{"compound": "ZrSe₂ (zirconium diselenide)", "system": "two-dimensional crystal, uniaxially strained by -2.4% along a shortest lattice vector", "method": "PBEsol", "lowest Γ-point phonon frequency excluding acoustic modes (imaginary reported as negative) [cm^-1]": 92.08}
{"compound": "BiNa₆Sb", "space_group": "P6̄m2", "system": "-1% axial strain in the [0001] direction", "method": "LDA", "lowest Γ-point phonon frequency excluding acoustic modes (imaginary reported as negative) [cm^-1]": 38.71}
{"compound": "MoSeTe", "space_group": "P6̄m2", "system": "biaxial ε_∥ = -0.75%, (0001) plane", "method": "PBE+D3(BJ)", "lowest Γ-point phonon frequency excluding acoustic modes (imaginary reported as negative) [cm^-1]": 32.08}
{"compound": "TiP", "space_group": "P63/mmc", "method": "MACE-MPA-0 (machine-learned potential)", "lowest Γ-point phonon frequency excluding acoustic modes (imaginary reported as negative) [cm^-1]": 126.7}
{"compound": "BiIO₂Sr", "space_group": "Cmcm", "method": "PET-OMAD-S (machine-learned potential)", "lowest Γ-point phonon frequency excluding acoustic modes (imaginary reported as negative) [cm^-1]": 52.27}
{"compound": "MgZnO2", "space_group": "P3m1", "system": "+1.5% shear strain between [1-100] and [11-20]", "method": "MACE-MPA-0 (machine-learned potential)", "lowest Γ-point phonon frequency excluding acoustic modes (imaginary reported as negative) [cm^-1]": 127.6}
{"compound": "AlCoNi₂", "space_group": "R3m", "method": "EAM (force field)", "remark": "doubtful: it relaxed to a cell whose proportions differ from the given one's by over 8%", "lowest Γ-point phonon frequency excluding acoustic modes (imaginary reported as negative) [cm^-1]": 85.49}
{"compound": "KBr", "space_group": "P63/mmc", "method": "PBEsol", "lowest Γ-point phonon frequency excluding acoustic modes (imaginary reported as negative) [cm^-1]": 41.47, "mean clamped-ion dielectric constant": 2.235, "long-wavelength refractive index n_∞ averaged over polarisation directions": 1.495, "birefringence (n_e − n_o)": 0.048, "measured": "KBr (Fm-3m): refractive index = 1.54 (IR window material); KBr (rock-salt, Fm-3m): electronic permittivity = 2.33 (square of optical refractive index)"}
{"compound": "InN₃Sc₂", "space_group": "P3̄m1", "system": "biaxial ε_∥ = -1.2%, (0001) plane", "method": "PET-MAD-S 1.6 (machine-learned potential)", "lowest Γ-point phonon frequency excluding acoustic modes (imaginary reported as negative) [cm^-1]": 137.6}
{"compound": "NiPdSn₂", "space_group": "Pmn2₁", "method": "PET-OMat-S (machine-learned potential)", "lowest Γ-point phonon frequency excluding acoustic modes (imaginary reported as negative) [cm^-1]": 72.64}
{"compound": "CsCl-type PdLi", "space_group": "Pm-3m", "system": "+1% biaxial strain in the (001) plane", "method": "r²SCAN", "lowest Γ-point phonon frequency excluding acoustic modes (imaginary reported as negative) [cm^-1]": 373.2}
{"compound": "3C-SiC", "space_group": "F-43m", "system": "+2% uniaxial strain along [001], other dimensions held", "method": "GFN1-xTB (tight binding)", "lowest Γ-point phonon frequency excluding acoustic modes (imaginary reported as negative) [cm^-1]": 664.9}
{"compound": "L12 AgPt₃", "method": "PBEsol", "lowest Γ-point phonon frequency excluding acoustic modes (imaginary reported as negative) [cm^-1]": 125.2}
{"compound": "w-BN", "space_group": "P63mc", "system": "+0.5% biaxial strain in the (10-10) plane", "method": "PBEsol", "lowest Γ-point phonon frequency excluding acoustic modes (imaginary reported as negative) [cm^-1]": 467.3, "mean clamped-ion dielectric constant": 4.645, "long-wavelength refractive index n_∞ averaged over polarisation directions": 2.155, "measured": "unstrained BN (F-43m): electronic permittivity = 4.5; unstrained BN (zincblende, F-43m): refractive index = 2.117 (visible range)"}
{"compound": "B3NAsSb", "space_group": "P3m1", "method": "PET-OMat-S (machine-learned potential)", "lowest Γ-point phonon frequency excluding acoustic modes (imaginary reported as negative) [cm^-1]": -168.2}
{"compound": "In2AsSb", "space_group": "P-4m2", "method": "PBEsol", "lowest Γ-point phonon frequency excluding acoustic modes (imaginary reported as negative) [cm^-1]": 41.51}